Task: estimate the B3LYP result for CsNbB₂O₆ (Pmn2₁, #31).
Answer: calculated least direct gap 5.61 eV

As measured, SrCl2 (Fm-3m) has a = 6.99 Å (CaF2 type).
Task: estimate the revPBE+D3 result for cubic SrCl₂.
Answer: lattice constant a 6.981 Å

Experiment gives SrO (Fm-3m) a = 5.16 Å (powder, X-ray diffraction).
Q: What does r2SCAN+D4 give for rock salt SrO (Fm-3m, #225)?
A: The lattice constant a is 5.149 Å.

Q: What does r2SCANh give for xenotime YPO₄ (remark: the highest polar mode's)?
A: The TO phonon at Γ is 1074 cm⁻¹.

Q: What does rev-vdW-DF2 give for fluorapatite (Ca₅(PO₄)₃F)?
A: The calculated band gap is 5.62 eV.

As measured, PbVO2(SeO3)F (orthorhombic) has a band gap of 2.69 eV.
Q: What does vdW-DF2 give for PbVO₂(SeO₃)F (Pbca, #61)?
A: The calculated band gap is 2.65 eV.

Measurements on CsAuI3 (I4/mmm) find a = 8.284, c = 12.092 Å (297 K, diffraction).
Task: estimate the GGA-PBEsol result for tetragonal CsAuI₃ perovskite.
Answer: lattice constant a 8.148 Å and lattice constant c 11.921 Å

When AgInS2 (I-42d) is measured, a = 5.828, c = 11.19 Å (chalcopyrite, 298 K, low-temperature form).
Q: What does GGA-PBEsol give for chalcopyrite AgInS₂ (I-42d, #122)?
A: The lattice constant a is 5.800 Å and the lattice constant c is 11.342 Å.

In experiments on InP (F-43m), a = 5.869 Å (zincblende, table headed low temperature).
Q: What does PBE0 give for InP?
A: The lattice constant a is 5.896 Å.

Q: What does optB86b-vdW give for Ni2TiIn (Fm-3m)?
A: The magnetic moment is 0.00 μB per atom.

As measured, Sr3Cu2Sc2O5S2 (I4/mmm) has a band gap of 3.1 eV.
Q: What does r2SCAN0 give for Sr₃Cu₂Sc₂O₅S₂ (I4/mmm, #139) (single point on the r2SCAN geometry)?
A: The calculated band gap is 4.16 eV.

In the lab, CsInCl3 (I4/m) shows an optical gap of 3.0 eV (charge-ordered distorted double perovskite, 300 K, optical absorbance).
Task: estimate the DD-r2SCANH with spin-orbit coupling result for CsInCl₃ (I4/m, #87) (using the r2SCAN-rVV10 relaxed structure).
Answer: calculated least direct gap 3.68 eV

Task: estimate the LC-ωPBE result for Ca₅(BO₃)₃F (Cm, #8) (single point on the r2SCAN geometry).
Answer: calculated band gap 11.60 eV

Q: What does revTPSS give for half-Heusler TiCoSb?
A: The magnetic moment is 0.00 μB per atom.

In the lab, CaSiN2 (Pbca) shows an optical gap of 4.16 eV (orthorhombic, approximate value, diffuse reflection spectrum).
Task: estimate the r2SCANh result for CaSiN₂ (Pbca, #61).
Answer: calculated least direct gap 4.75 eV

Q: What does BLYP give for tetragonal BiOBr (remark: it relaxed far from the starting structure; without LO-TO splitting)?
A: The highest zone-center phonon is 463 cm⁻¹.

In the lab, RbBa2P5O15 (Pc) shows a volume of 14.94 Å³/atom (173 K, diffraction).
Q: What does r2SCANh give for RbBa₂P₅O₁₅ (Pc, #7)?
A: The volume is 15.1 Å³ per atom.

As measured, LiYF4 (I41/a) has a band gap of 10.3 eV (scheelite, single crystal).
Task: estimate the CAM-B3LYP result for tetragonal LiYF₄ (single point on the r2SCAN geometry).
Answer: calculated least direct gap 13.56 eV

Experimentally, BaF2 (Fm-3m) has a volume of 19.86 Å³/atom (diffraction).
Q: What does HSE06+D3 give for cubic BaF2 (Fm-3m)?
A: The volume is 19.4 Å³ per atom.

When Ba2YInTe5 (Cmc21) is measured, a = 4.514, b = 20.087, c = 14.093 Å (153 K, diffraction, on the paper's own axes).
Q: What does revTPSS give for Ba₂YInTe₅ (Cmc2₁, #36)?
A: The lattice constant a is 4.558 Å, the lattice constant b is 20.280 Å and the lattice constant c is 14.113 Å.

When V2O5 (Pmmn) is measured, the cohesive energy is 5.68 eV per atom (atomization enthalpy at 298 K, from measured heats, thermochemical cycle).
Task: estimate the r²SCAN result for α-V₂O₅.
Answer: cohesive energy 5.83 eV per atom

When CeO2 (Fm-3m) is measured, the band gap is 3.2 eV (cubic).
Q: What does r2SCAN0 give for fluorite CeO₂?
A: The calculated band gap is 4.67 eV.

When BaB6 (Pm-3m) is measured, a = 4.262 Å (cubic).
Q: What does B3LYP give for BaB₆ (Pm-3m, #221)?
A: The lattice constant a is 4.282 Å.

Measurements on SnTe (Fm-3m) find a C44 of 9.69 GPa (298 K).
Task: estimate the OFR2 result for rock salt SnTe.
Answer: elastic constant C33 139 GPa, elastic constant C44 18.0 GPa and elastic constant C66 18.0 GPa

Task: estimate the revPBE+D3 result for Fe₂B₂O₅ (P-1, #2) (remark: D3 may have made this false).
Answer: formation energy -1.69 eV per atom

Q: What does an optimally tuned hybrid with spin-orbit coupling give for NbS₂Cl₂ (C2/m, #12) (using the r2SCAN-rVV10 relaxed structure)?
A: The calculated least direct gap is 2.59 eV.

Measurements on NaInO2 (R-3m) find a band gap of 3.9 eV (rhombohedral delafossite, powder, diffuse reflectance spectroscopy).
Q: What does B3LYP give for NaInO₂ (R-3m, #166)?
A: The calculated band gap is 3.76 eV.

Task: estimate the PBE0 result for perovskite YTiO₃.
Answer: isotropic shear modulus 74.5 GPa, isotropic Young's modulus 198 GPa, isotropic Poisson's ratio 0.327, elastic constant C11 313 GPa, elastic constant C12 164 GPa and elastic constant C13 163 GPa

When FeSO4 (Pnma) is measured, the volume is 11.81 Å³/atom (293 K, diffraction).
Q: What does optB88-vdW give for beta-FeSO₄?
A: The volume is 11.9 Å³ per atom.

In the lab, Tl3CuNb2Se12 (P21/c) shows a volume of 26.09 Å³/atom (175 K, diffraction).
Task: estimate the MS2 result for Tl3CuNb2Se12 (P21/c).
Answer: volume 27.0 Å³ per atom

In the lab, LuPO4 (I41/amd) shows a = 6.783, c = 5.947 Å (diffraction).
Q: What does r2SCANh give for zircon-type LuPO₄?
A: The lattice constant a is 6.789 Å and the lattice constant c is 5.945 Å.

Task: estimate the LAK result for Heusler Ni2HfAl (Fm-3m).
Answer: spin moment of Ni 0.55 μB